DFT results

With r2SCANh, we obtain for NaLiSn₂Te₃ [P6₃mc, no. 186] a formation energy from the elements of -0.6 eV/atom. Calculations on Be₂(NH₃)B₄N₄F₄ [R3, no. 146] with r2SCAN+rVV10 yield a formation energy from the elements of -1.9 eV/atom. With r2SCANh, we obtain for BaCd(O2)2 [P21/c] a cell volume per atom of 15 Å3/atom. Calculations on the Y₂ThGe₄Si₈O₄(0001) surface [R3̄m, no. 166] with DFT (r2SCAN) yield a surface formation energy of 1.0 J m⁻². With hybrid DFT (HSE06), we obtain for In₂Si₃TeO₁₂ [P2, no. 3] a calculated bandgap of 4.2 eV. Calculations on SiO2 [R32] (element: O) with r2SCAN, harmonic yield a min. optical phonon freq. at Γ (DFT-r2SCAN, neg. if imag.) of 46 cm^-1, a highest optical phonon frequency at the Gamma point calculated with r2SCAN without LO/TO splitting of 1164 cm^-1, a r2SCAN minimum phonon frequency ω_min over cell-doubling modes (< 0 if imaginary) of 20 cm^-1, a frequency of the most unstable phonon mode from r2SCAN (negative, or 0 if all modes are stable) of 0 cm^-1, a highest phonon frequency calculated with r2SCAN of 1247 cm^-1 and a r²SCAN mean phonon frequency of 569 cm^-1. Experimentally, SiO2 (rutile (stishovite), P42/mnm) has a highest zone-centre phonon of 967 cm⁻¹ (Raman scattering). Calculations on ordered Ta₂.₅Nb₀.₅Sn [P4̄m2, no. 115] with DFT (r2SCAN) yield a magnetic moment per atom of 0.0 μB per atom. Calculations on Rb3CuO3 [P21/c] with r2SCAN+U yield a calculated bandgap of 1.4 eV.